TiGa2ZnN4 [P2_1, monoclinic] was studied in r2SCAN, where its magnetization M equals 0.0 μB/atom. Al3Mo2Zr3B [P6_3/mcm, hexagonal] was studied in r2SCAN, where its magnetization M equals 0.0 μB/atom. MgLi6Br6Cl2 [R3m, rhombohedral] was studied in r2SCAN, where its magnetization M equals 0.0 μB/atom. AuK3S3 [Immm, orthorhombic] was studied in r2SCAN+rVV10, where its magnetization M equals 0.0 μB/atom. Within PBEsol, ThCaB4C4 [P4/m, tetragonal] is found to have a magnetization M of 0.0 μB/atom. Within r2SCAN+D4, PtI2 [P2_1/c, monoclinic] is found to have a magnetization M of 0.0 μB/atom. In the lab, NdRh3B (Pm-3m) shows a saturation moment per atom of 0.46 μB (polycrystal, magnetization at 2 K in 120 kOe). NdRh3B [Pm-3m] was studied in r2SCAN (remark: 4f moments left out; the magnetic order is undecided), where its magnetization M equals 0.1 μB/atom. Within r2SCAN+rVV10, ZrRb2As2 [Ibam, orthorhombic] is found to have a magnetization M of 0.0 μB/atom. Within r2SCAN+rVV10, WNa2Se4 [Pnma, orthorhombic] is found to have a magnetization M of 0.0 μB/atom. TcRh5 [P-6m2] was studied in r2SCAN, where its magnetization M equals 0.0 μB/atom. Within HSE06, RbTaO3 [Pm-3m] is found to have a magnetization M of 0.0 μB/atom. Within r2SCAN+rVV10, AgCs2PSe4 [C2, monoclinic] is found to have a magnetization M of 0.0 μB/atom. Within optB86b-vdW, LaOBr [P4/nmm, tetragonal] is found to have a magnetization M of 0.0 μB/atom. Within r2SCAN, Ba2BiVO6 [Cmc21] is found to have a magnetization M of 0.0 μB/atom. beta-CdC2O4 was studied in r2SCAN, where its magnetization M equals 0.0 μB/atom. CaBrCl [Pmn2_1, orthorhombic] was studied in r2SCAN+rVV10, where its magnetization M equals 0.0 μB/atom. Within r2SCAN, Hf4CN3 [Cmmm, orthorhombic] is found to have a magnetization M of 0.0 μB/atom. MoV3P4 [P6_3/mmc, hexagonal] was studied in r2SCAN, where its magnetization M equals 0.0 μB/atom. Within r2SCAN, V2MgAg2BaO8 [P-3, trigonal] is found to have a magnetization M of 0.0 μB/atom. OsSb2 [Pnnm, orthorhombic] was studied in r2SCAN, where its magnetization M equals 0.0 μB/atom. Within r2SCAN, TiURb2O6 [P4mm, tetragonal] is found to have a magnetization M of 0.0 μB/atom. Sb3Te2S [P-3m1] was studied in r2SCAN+rVV10, where its magnetization M equals 0.0 μB/atom. Within r2SCAN+rVV10, Ag3GaI4 [Pm-3m] is found to have a magnetization M of 0.0 μB/atom. Within r2SCAN, anti-K2NiF4-type Sr4P2O is found to have a magnetization M of 0.0 μB/atom. Within r2SCAN+rVV10, CaBa5C12O12N12 [R-3, rhombohedral] is found to have a magnetization M of 0.0 μB/atom. HfC2N4 [I4/mmm, tetragonal] was studied in r2SCAN, where its magnetization M equals 0.0 μB/atom. In2CaTe4 [I-42m, tetragonal] was studied in r2SCAN+rVV10, where its magnetization M equals 0.0 μB/atom. YBaSi4 [P6/mmm, hexagonal] was studied in PBE, where its magnetization M equals 0.0 μB/atom. AlNaBrCl3 [Cm, monoclinic] was studied in r2SCAN+rVV10, where its magnetization M equals 0.0 μB/atom. TlH2SCl [Pmma, orthorhombic] was studied in r2SCAN+rVV10, where its magnetization M equals 0.0 μB/atom. Ir5ScY2Si2 [P4/mbm, tetragonal] was studied in r2SCAN, where its magnetization M equals 0.0 μB/atom. Cu2Sr2Se [R-3m, rhombohedral] was studied in r2SCAN, where its magnetization M equals 0.0 μB/atom.